PBE+U gives V2Co2O3F9 (C2) a magnetic moment of 0.44 μB per atom.

PET-OMAD-S (machine-learned potential) gives Ga3P2As (P3m1) (in the In3P2As lattice) a compression modulus of 23 GPa.

HSEsol predicts that NaHZr2O5 (Cm) has a calculated lowest direct bandgap of 4.667 eV.

r2SCAN+rVV10 predicts that Ca2Mn2N (P4/mmm) ((001) biaxial strain, ε = +0.5%) (remark: doubtful: differences from other cells or methods may come from unequal k-meshes, smearings or other settings) has a highest spin magnetic moment among all atomic sites of 4.182 μ_B.

PBE+D3(BJ) gives cadmium(II) iodide (R-3m) an E_f of -0.86 eV per atom. As measured, CdI2 (CdI2 type, P-3m1) has a formation enthalpy of -203 kJ/mol, or -0.701 eV/atom.

DFT (PBE) predicts that MgZnNI (R3m) has an a-axis lattice constant of 3.521 angstrom, a c of 19.59 angstrom, a density of 5.461 g/cm3, a mean NN distance of 2.410 angstrom, a shortest center-to-vertex distance in the Zn coordination polyhedron of 2.186 angstrom and a distance from Zn to its farthest first-shell neighbor of 2.186 angstrom.

GW (G0W0 from PBE) gives FeAsCl (Pmn21) (at 7.5 GPa) a calculated Eg of 0.51 eV.

DFT (PBEsol) gives LiTaO3 (R-3c) (-1% uniaxial strain along [0001]) an E_strain of 0.713 meV per atom and a uniaxial tensile stress (negative in compression) of -2.235 GPa.

optB88-vdW gives TaVO5 (P21/m) (shear strain of +2.4% between the [100] and [010] directions) (remark: doubtful: the cell may not be fully relaxed) a mh* (harmonic average over directions) of 2.648 m_e.

DFT (LDA) gives SnMoS4 (P-6m2) an E_f of -0.56 eV per atom.

DFT (PBE) predicts that Cs2CoP2 (Cmcm) has a highest spin magnetic moment among all atomic sites of 1.030 μ_B.

HSEsol gives Cu2InGaO4 (P-3m1) a calculated Eg of 1.83 eV.

SCAN gives WGeSi (Pmc21) a near-Fermi-level density of states (DOS, window half-width ≈ 0.4 eV) of 0.096 states/eV per atom.

DFT (PBEsol) gives vanadium oxyphosphate (C2/m) a volume of 11.8 A^3/atom. When VPO5 (Pnma) is measured, the volume is 11.87 Å³/atom (diffraction).

PET-OMat-S (machine-learned potential) gives SiGeO4 (P21/c) ((001) biaxial strain, ε = +0.75%) an E_strain of 1.273 meV per atom and a mean biaxial stress (tension positive) of 3.023 GPa.

PET-MAD-S 1.6 (machine-learned potential) predicts that NbMoN2 (Cm) (+1% biaxial strain in the (001) plane) has an E_strain of 3.812 meV per atom and a mean biaxial stress (tension positive) of 5.933 GPa.

SevenNet-l3i5 (machine-learned potential) predicts that Na2TaNbO6 (R3) (+1.5% uniaxial strain along [0001]) has a volume of 12.5 A^3/atom.

DFT (PBEsol) gives Ba4HgSnS6 (P-3m1) a volume of 28.4 A^3/atom.

revPBE gives Y3In2GaN6 (P4mm) (remark: doubtful: it includes the strain energy of another functional's geometry) an E_f of -0.57 eV per atom.

DFT (PBEsol) gives Zn5S4Se (R3m) an E_f of -0.78 eV per atom.

DFT (PBE) gives WMoSe2Te2 (P-6m2) (remark: doubtful) a conduction-band effective mass of 0.48 m_e.

DFT (r2SCAN) predicts that a sheet of PtPdS4 (-1.5% biaxial strain in its plane) has a conduction band minimum below the vacuum level of 5.17 eV.

MACE-MPA-0 (machine-learned potential) gives PbGe3 (P-6m2) a compression modulus of 47 GPa.

DFT (PBE) predicts that Sr2BiTaO6 (I4/m) has a calculated Eg of 2.59 eV.

PET-OMat-S (machine-learned potential) predicts that MnFeSe2 (P-3m1) (ε_[0001] = -2.4%, uniaxial) has a volume of 16.0 A^3/atom.

DFT (PBEsol) predicts that vanadium diboride (P6/mmm) (in the TaB2 lattice) has a Debye temperature from elastic constants of 911.3 K. In the lab, unstrained VB2 (P6/mmm) shows a Debye temperature of 880 K.

PET-MAD-S 1.6 (machine-learned potential) gives Hf3ZrO8 (P-42m) ((001) biaxial strain, ε = -1%) an E_strain of 4.220 meV per atom and a mean biaxial stress (tension positive) of -6.150 GPa.

AM05 predicts that NaCrN2 (I-42d) (+0.8% biaxial strain in the (001) plane) has a near-Fermi-level density of states (DOS, window half-width ≈ 0.2 eV) of 0.474 states/eV per atom, a near-EF spin polarization of 21.11 % and a highest spin magnetic moment among all atomic sites of 0.876 μ_B.

DFT (PBEsol) gives half-Heusler IrMnSb (F-43m) (-2.4% uniaxial strain along [001]) a volume of 18.2 A^3/atom.

SevenNet-0 (machine-learned potential) gives Zn4Sn2SiGeN8 (P1) ((001) biaxial strain, ε = -2%) an E_strain of 8.357 meV per atom and a mean biaxial stress (tension positive) of -5.331 GPa.

hybrid DFT (HSE06) predicts that Bi2ScAlO6 (P4/mmm) has a calculated Eg of 1.84 eV.

rigid-ion Morse (force field) gives BaSrSnTiO6 (Pmmm) (ε_[001] = +1%, uniaxial) an E_strain of 0.989 meV per atom and a uniaxial tensile stress (negative in compression) of 2.414 GPa.